spinel germanium(IV) nitride was studied in revTPSS, where its bulk modulus K equals 234 GPa. In the lab, Ge3N4 (Fd-3m) shows a bulk modulus of 295 GPa (γ, spinel, equation of state).

Within optB86b-vdW, NaNO2 (sodium nitrite) (space group Imm2) is found to have a bulk modulus K of 29 GPa. Experimentally, it has a bulk modulus of 21.9 GPa (single crystal, X-ray diffraction in a diamond anvil cell).

CeNiC2 (space group Amm2) was studied in AM05, Reuss's bound, as under hydrostatic pressure, where its bulk modulus K equals 162 GPa.

Within MS2, 1T-titanium(IV) selenide (space group P-3m1) is found to have a bulk modulus K of 22 GPa.

α-titanium silicocarbide was studied in revPBE+D3, where its bulk modulus K equals 206 GPa. When it is measured, the bulk modulus is 206 GPa (MAX phase).

NaCl-type hafnium monocarbide was studied in HSE, where its bulk modulus K equals 248 GPa. In experiments on HfC (Fm-3m), the bulk modulus is 241 GPa (298 K).

inyoite (CaB3O3(OH)5·4H2O) was studied in r2SCAN+rVV10, Reuss's bound at 300 K, where its bulk modulus K equals 30 GPa.

Within r2SCAN0, cubic potassium tantalum oxide is found to have a bulk modulus K of 225 GPa. Measurements on it find a bulk modulus of 235 GPa (cubic perovskite, adiabatic).

smithsonite (zinc(II) carbonate) was studied in SCAN, where its bulk modulus K equals 138 GPa. In experiments on ZnCO3 (R-3c), the bulk modulus is 124 GPa (compression equation of state).

MnP-type chromium monoarsenide was studied in r2SCAN+D3, where its bulk modulus K equals 108 GPa.

Within LDA, Reuss's bound, as under hydrostatic pressure, KAl3(SO4)2(OH)6 (space group R-3m) is found to have a bulk modulus K of 73 GPa.

Ru3Ba4O10 (space group Cmce) was studied in B3LYP, where its bulk modulus K equals 99 GPa. Experiment gives it a bulk modulus of 113.3 GPa (X-ray diffraction to 5.4 GPa).

helvine (Mn4Be3Si3O12S) was studied in r2SCAN+D3 (remark: D3 may have made this false), where its bulk modulus K equals 125 GPa. Measurements on it find a bulk modulus of 111 GPa (helvite, single crystal, single-crystal compression).

indium orthovanadate-III was studied in PBE+U, where its bulk modulus K equals 78 GPa. As measured, InVO4 (Cmcm) has a bulk modulus of 69 GPa (CrVO4-type).

Within GGA-PBEsol, TbPO4 (terbium orthophosphate) (space group I4_1/amd) is found to have a bulk modulus K of 150 GPa.

Within r²SCAN, α-tantalum metal is found to have a bulk modulus K of 204 GPa. In experiments on Ta (Im-3m), the bulk modulus is 200 GPa (298 K, isothermal).